Simulation summary

We ran r2SCAN meta-GGA on Cu substituting for Te (site 4 of 5) in In7Te10 in R32 (1 in 20) and found that its lattice constant a is 15.04 Å, its lattice constant c is 19.27 Å, its mean distance from the doped site to its 3 nearest neighbours is 2.705 Å and its change in volume per atom is -4.855 %.
When rhombohedral ordered Zr0.75Ti0.25Te2 in R-3m, rhombohedral is calculated with r2SCAN+D3(BJ), the lattice constant a is 7.867 Å, the lattice constant c is 20.83 Å, the density is 5.991 g/cm³, the mean distance to the nearest neighbour is 2.842 Å and the mean spacing of the layers is 6.942 Å.
When the point defect Se_Zn in chalcopyrite SnZnAs2 (1-in-10 replacement) is calculated with r2SCAN meta-GGA, the lattice constant a is 5.889 Å, the lattice constant c is 11.86 Å, the mean distance from the doped site to its 4 nearest neighbours is 2.765 Å and the change in volume per atom is 1.716 %.
When the point defect Co_Ni (site 2 of 3) in tetragonal Ti-Ru-Ni compound Ti4RuNi3 in P4/mmm, tetragonal (1-in-12 replacement) is calculated with r2SCAN meta-GGA (remark: doubtful: the cells may be in different spin or electronic states, so their differences needn't come from the stated change), the lattice constant a is 4.290 Å, the lattice constant c is 5.944 Å, the mean distance from the doped site to its 8 nearest neighbours is 2.612 Å and the change in volume per atom is 0.292 %.
When the point defect Sn_Ta in orthorhombic Ta-Pd compound TaPd2 in Immm, orthorhombic (1-in-9 replacement) is calculated with r2SCAN meta-GGA, the lattice constant a is 2.970 Å, the lattice constant b is 3.739 Å, the lattice constant c is 8.484 Å, the mean distance from the doped site to its 12 nearest neighbours is 2.844 Å and the change in volume per atom is 1.073 %.
When a slab cut parallel to the (100) plane of Nb4SiBi2 (slab thickness of about 10 Å, surface indexed in the ordered cell) is calculated with GGA-PBEsol, the lattice constant a is 4.919 Å, the lattice constant b is 10.52 Å, the mean distance to the nearest neighbour is 2.643 Å and the height between the outermost atoms is 9.165 Å.
When Ti substituting for Cu in infinite-layer SrCuO2 in P4/mmm (1 in 8) is calculated with r2SCAN meta-GGA, the lattice constant a is 3.939 Å, the lattice constant c is 3.435 Å, the mean distance from the doped site to its 4 nearest neighbours is 1.926 Å and the change in volume per atom is 1.294 %.
When trigonal Zn5MgSe2Te4 in P3m1, trigonal is calculated with r2SCAN meta-GGA, the lattice constant a is 4.245 Å and the lattice constant c is 21.05 Å.
We ran r2SCAN+D3(BJ) on monoclinic SnHfS3Se in Pm, monoclinic and found that its lattice constant a is 6.015 Å, its lattice constant b is 3.668 Å, its lattice constant c is 6.409 Å, its density is 5.548 g/cm³, its mean distance to the nearest neighbour is 2.557 Å and its mean distance from Sn to its 6 nearest neighbours is 2.597 Å.
We ran HSE06 hybrid DFT on Cd2MgZnTe4 in Amm2 and found that its lattice constant a is 4.542 Å, its lattice constant b is 9.106 Å, its lattice constant c is 12.86 Å, its density is 5.152 g/cm³, its mean distance to the nearest neighbour is 2.741 Å and its mean distance from Mg to its 4 nearest neighbours is 2.775 Å.
We ran r2SCAN meta-GGA on the point defect Ag_Ti in B2 CoTi (doped with 12.5% silver) (remark: doubtful) and found that its lattice constant a is 2.986 Å, its mean distance from the doped site to its 8 nearest neighbours is 2.668 Å and its change in volume per atom is -0.291 %.
When rhombohedral Sr2AsCl in R-3m, rhombohedral is calculated with r2SCAN meta-GGA, the lattice constant a is 4.513 Å, the lattice constant c is 21.29 Å, the density is 3.789 g/cm³, the mean distance to the nearest neighbour is 3.104 Å and the shortest distance between two atoms is 3.051 Å.
When the point defect Ga_Si in tetragonal yttrium manganese silicide (YMn2Si2) in I4/mmm, tetragonal (doped with 25% gallium) is calculated with GGA-PBEsol, the lattice constant a is 3.863 Å, the lattice constant c is 10.39 Å, the mean distance from the doped site to its 5 nearest neighbours is 2.435 Å and the change in volume per atom is 2.614 %.
When orthorhombic PbCaO3 is calculated with HSE06 hybrid DFT, the lattice constant a is 5.878 Å, the lattice constant b is 8.151 Å, the lattice constant c is 5.651 Å, the density is 7.243 g/cm³, the mean distance to the nearest neighbour is 2.194 Å and the shortest distance between two atoms is 2.154 Å. Measurements on it find a = 5.888 Å (powder, neutron diffraction, on the paper's own axes).
When cubic Sm-Tl compound SmTl in Pm-3m, cubic is calculated with GGA-PBEsol, the lattice constant a is 3.874 Å, the density is 10.13 g/cm³, the mean distance to the nearest neighbour is 3.355 Å and the shortest distance between two atoms is 3.355 Å. When it is measured, a = 3.83 Å (diffraction).
We ran r2SCAN meta-GGA on Sc substituting for Y (site 1 of 2) in Y6AsN2S2 in C2/m (1 in 24) and found that its lattice constant a is 6.422 Å, its lattice constant b is 11.24 Å, its lattice constant c is 6.542 Å, its mean distance from the doped site to its 5 nearest neighbours is 2.565 Å and its change in volume per atom is -0.732 %.